GGA-PBEsol run on Bh-ordered CoPt, at 4 GPa finished: V/N = 13 Å³ per atom; vs lab value: CoPt (P4/mmm) at ambient pressure: volume 13.34 Å³/atom (diffraction)